Calculated properties

Ag2GeS2Te (Cmc21) was studied in DFT-HSE06, where its volumetric mass density equals 5.217 g/cm3, its mean nearest-neighbor separation equals 2.383 Å, its lattice parameter along the a axis equals 12.09 Å, its unit-cell parameter b equals 7.293 Å, its unit-cell parameter c equals 6.934 Å and its average distance from Te to its 4 nearest neighbors equals 2.736 Å.

The point defect Zr_Np (site 2 of 2) in Np (P4/nmm) (1 out of 32) was studied in DFT-PBEsol, where its density of states within about 0.4 eV of the Fermi energy equals 2.494 states/eV per atom.

A (0 1 0)-oriented surface of barium strontium cadmium arsenide BaSrCdAs₂ (Cmc2₁) (t_film = 8.7 Å) was studied in r2SCAN+D4, where its EA equals 1.73 eV.

The point defect Sr_Mg in wolframite-type MgWO₄ (25% Sr substitution) was studied in DD-PBE0, where its calculated maximum bandgap in the neighbourhood of the Fermi energy equals 5.705 eV and its calculated highest occupied to lowest unoccupied eigenvalue gap equals 5.705 eV. As measured, undoped MgWO4 (wolframite, monoclinic, P2/c) has a band gap of 4.06 eV.

Within DFT-r2SCAN, the neutral point defect Mg_La in MgLa₂Zn₃Al₄ intermetallic (P4̄m2) (30-site supercell) is found to have a density of states within about 0.4 eV of the Fermi energy of 0.334 states/eV per atom.

the As1 Ga4 In1 Sb4 (0 1 0) surface (Cm) (t_film = 6.5 Å) was studied in DFT-HSE06, where its surface energy per unit area equals 0.52 J/m^2.

Within DFT-HSE06, the neutral point defect V_W (next to 3 Se and 3 Te) in Mo1 Se5 Te3 W3 (P1) (24-site supercell) is found to have a calculated maximum bandgap in the neighbourhood of the Fermi energy of 0.327 eV and a calculated highest occupied to lowest unoccupied eigenvalue gap of 0.327 eV.

the Br4 Cl2 Ru1 Tl2 (0 0 1) surface (C2/m) (t_film = 17.5 Å) was studied in DFT-PBEsol, where its magnetic moment equals 0.22 μB/atom.

Within DFT-PBEsol, the neutral point defect Vac_Li (site 1 of 3) in F5 Li3 O1 V1 (P1) (30-site supercell) is found to have a total magnetization of the cell of 2 μB and a largest atomic spin magnetic moment of 0.545 μB.

Within DFT-r2SCAN, the (11-20) surface of eta-Ti3N2 (R-3m) (8.9 Å film) is found to have a density of states within about 0.2 eV of the Fermi energy of 0.556 states/eV per atom.

The (010) surface of PdAuBi4 (P21/c) (6.8 Å film) was studied in r2SCAN+SOC, where its calculated band gap equals 0.00 eV.

Within DFT-PBEsol, the neutral point defect V_Rb (next to 6 S) in rubidium iron sulfide Rb₄Fe₂S₅ (P1̄) (44 atoms per supercell, pure elements as reference) (remark: not the ground state) is found to have an E_f of 2.08 eV.

Within optB88-vdW, the (001) surface of ZnAs2 (P21/c) (11.7 Å film) is found to have an EA of 4.83 eV.

Within DFT (LDA), Cu substituting for Au (next to 7 Au and 3 In) in Au7In3 (P-3c1) (1 in 42) is found to have a density of states within about 0.4 eV of the Fermi energy of 0.251 states/eV per atom.

Within PET-OMat-S (machine-learned potential), Si substituting for S (site 1 of 3) in 6H-ZnS (P63mc) (1 in 24) is found to have a substitution energy E_sub of 4.16 eV.

Within MS-B86bl, the (0001) surface of NbW2 (P-3m1) (11.0 Å film) is found to have a density of states within about 0.2 eV of the Fermi energy of 0.868 states/eV per atom.

Within BEEF-vdW, the point defect Br_O in pyrite-type IrO₂ (12.5% Br substitution) is found to have a density of states within about 0.4 eV of the Fermi energy of 0.648 states/eV per atom.

Within AM05, the point defect Hf_Ca in calcium tungsten oxide CaWO₄ (C2/c) (1 out of 4) (remark: doubtful: the moment doesn't fit the electron count, so bands are partly filled on this k-mesh) is found to have a calculated maximum bandgap in the neighbourhood of the Fermi energy of 3.077 eV and a calculated highest occupied to lowest unoccupied eigenvalue gap of 0.000 eV.

The (100) surface of VW4Si3 (I4/mcm) (9.6 Å film) was studied in r2SCAN+SOC, where its WF equals 4.75 eV.

Within SevenNet-0+D3(BJ) (machine-learned potential), the neutral point defect V_Zn (next to 4 Se) in Mg2 Se3 Te1 Zn2 (Cm) (32 atoms per supercell, pure elements as reference) is found to have an E_f of 2.31 eV.

Within DFT-r2SCAN, a (1 0 0)-oriented surface of cadmium mercury sulfide CdHg₂S₃ (Imm2) (t_film = 4.1 Å) is found to have an EA of 4.14 eV.

Within DFT-PBEsol, the titanium tungsten oxide TiWO₃ (C2/m) is found to have a bulk modulus of 223 GPa.

Within optB88-vdW, LaScNi₂Sn₂ intermetallic (P3̄m1) is found to have a c33 of 118.9 GPa, a c44 of 45.64 GPa and a polycrystalline Poisson's ratio ν (Hill average) of 0.294.

A (101̄0) surface slab of N1 O2 Zr8 (film thickness ~12 Å, plane indexed on the ordered lattice, S replacing the outermost O atoms) was studied in DFT-PBEsol, where its mean nearest-neighbor separation equals 2.217 Å, its thickness between the outermost atoms equals 11.19 Å and its nearest-neighbor distance between a substituted site and the rest of the film equals 2.555 Å.